{"compound": "Sn3S4Se2", "space_group": "P3m1, trigonal", "method": "LAK", "remark": "doubtful: it includes the strain energy of another functional's geometry", "E_f [eV atom⁻¹]": -0.43}
{"compound": "Ir4GeSi", "space_group": "P-6m2", "method": "AM05", "electronic DOS in a window of about ±0.2 eV centered on the Fermi energy [states/eV per atom]": 0.516}
{"compound": "MgZnO2", "space_group": "R3m", "method": "PBEsol+D3(BJ)", "average electron effective mass [m0]": 0.24}
{"compound": "AlGa2P2Sb", "space_group": "Imm2, orthorhombic", "system": "keeping the Ga2AlAs2Sb lattice", "method": "HSEsol", "computed energy band gap [eV]": 1.19}
{"compound": "beta-tridymite silicon(IV) oxide", "space_group": "P63/mmc, hexagonal", "expt.": "SiO2 (amorphous): electron mass = 0.5 m_e (film, tunnelling effective mass, thermally grown thin oxide, Fowler-Nordheim tunnelling)", "method": "DFT-PBEsol", "average electron effective mass [m0]": 0.59}
{"compound": "CaPb2I6", "space_group": "P3m1, trigonal", "method": "PBE+D3(BJ)", "ρ_calc [g/cc]": 5.471, "average nearest-neighbor distance ⟨dNN⟩ [Å]": 3.199, "length of lattice vector a [Å]": 4.507, "unit cell dimension c [Å]": 20.97, "average Ca-site bond length (6 nearest neighbors) [Å]": 3.134}
{"compound": "Li3Sb", "space_group": "Fm-3m", "method": "DFT (r2SCAN)", "bulk modulus B0 [GPa]": 34}
{"compound": "ordered Ba0.5Sr0.5TiO3", "space_group": "P4/mmm, tetragonal", "system": "shear strain of +4.5% between the [110] and [001] directions", "expt.": "Ba0.5Sr0.5TiO3 (alloy, Pm-3m): smallest direct gap = 3.96 eV (film, optical transmittance)", "method": "DFT-PBE", "computed Eg (direct) [eV]": 1.786}
{"compound": "InGaNSb", "space_group": "Pmc21", "system": "+1% uniaxial strain along [001]", "method": "DFT-PBEsol", "volume per atom [Å^3/atom]": 21.1}
{"compound": "SnCu4N4", "space_group": "P-43m, cubic", "method": "DFT-PBEsol", "computed energy band gap [eV]": 0.00}
{"compound": "ordered Sn0.25Si0.75O2", "space_group": "P3m1, trigonal", "method": "PET-MAD-S 1.6 (machine-learned potential)", "volume per atom [Å^3/atom]": 19.3}
{"compound": "Ba2TiSnO6", "space_group": "Fm-3m", "system": "-2.4% biaxial strain in the (001) plane", "method": "DFT-PBEsol", "min. optical phonon freq. at Γ (imag. as negative) [cm⁻¹]": 84.51, "orientationally averaged electronic relative permittivity εr,∞": 5.250, "static refractive index n(0) averaged over directions": 2.291, "ne − no": -0.006}
{"compound": "trigonal Se", "space_group": "P3221", "expt.": "volume = 26.10 Å³/atom (diffraction)", "method": "PET-MAD-S 1.6+D3(BJ) (machine-learned potential)", "remark": "doubtful: it relaxed to a cell whose proportions differ from the given one's by over 8%", "volume per atom [Å^3/atom]": 27.6}
{"compound": "SrMg2P2", "space_group": "P-3m1", "system": "on the lattice of SrMg2As2", "method": "DFT-PBE", "remark": "without LO-TO splitting", "maximum zone-center phonon frequency (no LO-TO splitting) [cm⁻¹]": 279}
{"compound": "NbInBa4O8", "space_group": "C2/m, monoclinic", "system": "ε_biax = +1% in the (100) plane", "method": "MACE-MPA-0 (machine-learned potential)", "elastic strain energy [meV atom⁻¹]": 1.634, "average in-plane stress (tensile positive) [GPa]": 1.484}
{"compound": "WZrTe8", "space_group": "P422, tetragonal", "system": "(110) biaxial strain, ε∥ = +2%, ε⊥ = 0", "method": "DFT-PBEsol", "average nearest-neighbor distance ⟨dNN⟩ [Å]": 2.850, "shortest Zr nearest-neighbour distance [Å]": 2.962, "d_max from Zr to its first coordination shell [Å]": 2.966}
{"compound": "L12 Fe3Al", "method": "EAM (force field)", "min. optical phonon freq. at Γ (imag. as negative) [cm⁻¹]": 153.0}
{"compound": "SnHg2", "space_group": "Fm-3m, cubic", "method": "r2SCAN+rVV10", "computed energy band gap [eV]": 0.00}
{"compound": "Ti2NbZrSi4", "space_group": "Pmm2, orthorhombic", "system": "at 10 gigapascals", "method": "DFT-PBEsol", "d_max from Nb to its first coordination shell [Å]": 2.824, "(V − V0)/V0 [%]": -6.217}
{"compound": "Cs2SrV4O12", "space_group": "P4/mmm", "system": "at 6 GPa", "method": "DFT-PBEsol", "static εr": 8.6}
{"compound": "MgGaAlSe4", "space_group": "R3m, rhombohedral", "method": "MACE-MPA-0 (machine-learned potential)", "stiffness matrix element C44 [GPa]": 10.40, "Poisson's ratio νH in the Hill approximation": 0.319, "polycrystalline longitudinal sound velocity [km s⁻¹]": 3.772, "vt (polycrystal) [km s⁻¹]": 1.945, "Debye characteristic temperature from elastic data [K]": 222.9}
{"compound": "ZnMnSrF6", "space_group": "P-31c, trigonal", "method": "DFT (r2SCAN)", "net magnetization [Bohr magnetons per atom]": 0.56}
{"compound": "wurtzite zinc monoxide", "expt.": "volume = 11.80 Å³/atom (diffraction)", "method": "PW91", "volume per atom [Å^3/atom]": 12.2}
{"compound": "ordered GeS0.5Se1.5", "space_group": "C2, monoclinic", "system": "ε_biax = -1% in the (100) plane", "method": "revPBE", "elastic strain energy [meV atom⁻¹]": 0.560, "average in-plane stress (tensile positive) [GPa]": -0.153}
{"compound": "SnSi5Ge6", "space_group": "C2, monoclinic", "system": "ε_biax = +2% in the (010) plane", "method": "DFT (r2SCAN)", "remark": "without LO-TO splitting", "maximum zone-center phonon frequency (no LO-TO splitting) [cm⁻¹]": 397}
{"compound": "GaAlN2", "space_group": "P3m1", "method": "DFT-PBE", "length of lattice vector a [Å]": 3.173, "unit cell dimension c [Å]": 5.146, "ρ_calc [g/cc]": 4.615, "average nearest-neighbor distance ⟨dNN⟩ [Å]": 1.923, "shortest N nearest-neighbour distance [Å]": 1.909, "d_max from N to its first coordination shell [Å]": 1.985}
{"compound": "Al2YLaO6", "space_group": "R32, rhombohedral", "method": "SevenNet-0 (machine-learned potential)", "volume per atom [Å^3/atom]": 10.8}
{"compound": "GaAlO3", "space_group": "I4/mcm", "method": "DFT-PBEsol", "ρ_calc [g/cc]": 5.121, "average nearest-neighbor distance ⟨dNN⟩ [Å]": 1.883, "length of lattice vector a [Å]": 5.259, "unit cell dimension c [Å]": 6.786, "average Ga-site bond length (8 nearest neighbors) [Å]": 2.355}
{"compound": "ordered Sn0.5Ge0.5Se0.5Te0.5", "space_group": "R3m, rhombohedral", "method": "DFT-PBE", "Debye characteristic temperature from elastic data [K]": 205.1}
{"compound": "Ba8As4OH2", "space_group": "I4/mmm", "system": "on the lattice of Ba8Sb4OH2", "method": "HSE03", "computed Eg (direct) [eV]": 1.192}
{"compound": "wurtzite cadmium monoxide", "space_group": "P63mc, hexagonal", "method": "MACE-MPA-0 (machine-learned potential)", "min. optical phonon freq. at Γ (imag. as negative) [cm⁻¹]": 55.08}
{"compound": "InZrMgC", "space_group": "P-6m2, hexagonal", "method": "DFT-PBEsol", "volume per atom [Å^3/atom]": 18.0}